| Crystal | Space group | Case | experiment | Theory | Remark | Result |
|---|---|---|---|---|---|---|
| Li1 Se2 Tl1 Zn1 | P3m1, no. 156 | - | - | rVV10 | - | formation energy -0.75 eV per atom |
| Ta1 Te8 Zr3 | R-3m, no. 166 | freestanding sheet, 2-layer-thick film | - | r2SCAN+D3(BJ) | - | work function 4.75 eV |
| Bi1 C2 Sn1 Y4 | P-6m2, no. 187 | - | - | HSE06 | doubtful: it includes the strain energy of another functional's geometry | formation energy -0.71 eV per atom |
| RuRh7Pt4 | P-3m1 | Al substituting for Pt (site 1 of 2), 6.25% Al | - | r2SCAN | - | lattice constant a 2.715 Å; lattice constant c 26.68 Å; mean distance from the doped site to its 12 nearest neighbours 2.709 Å; change in volume per atom -0.326 % |
| Zn3Al2Zr3N8 | Cm | C substituting for N (site 5 of 6), 1 in 16 | - | PET-OMat-S (machine-learned potential) | - | substitution energy 3.47 eV |
| Ni4 Pd1 Ti1 | F-43m, no. 216 | indium at the palladium position, substituted fraction x = 1/4 | - | MACE-MPA-0 (machine-learned potential) | - | substitution energy -0.12 eV |
| Si4 Y3 Zn2 | C2/m, no. 12 | neutral zinc on the silicon site (next to 1 Si and 2 Zn), cell size N_atoms = 27 | - | vdW-DF | - | density of states within about 0.4 eV of the Fermi level 0.362 states/eV per atom |
| Al1 Ir1 V6 | Pm-3, no. 200 | neutral vanadium on the iridium site, 32-atom supercell, elemental reference states | - | PBEsol | - | formation energy 2.02 eV |
| Au3 In1 Mg4 | R-3m, no. 166 | - | - | HSE06 | doubtful: it includes the strain energy of another functional's geometry | formation energy -0.46 eV per atom |
| MgRh2Zn3Si2 | P3m1 | As substituting for Si (site 1 of 2), 1 in 8 | - | PET-OMat-S (machine-learned potential) | - | substitution energy 0.60 eV |
| Cl4 Fr5 H2 Rb1 | Cm, no. 8 | near configuration | - | MS0 | doubtful: it includes the strain energy of another functional's geometry | interaction energy of the pair (negative for attraction) -0.018 eV |
| PdF2-type CoF2 | - | - | CoF2 (rutile, P42/mnm): ordered moment 2.57 μB (powder, for Co, neutron diffraction) | HSE06 | not the ground state | largest spin moment on one atom 2.787 μB |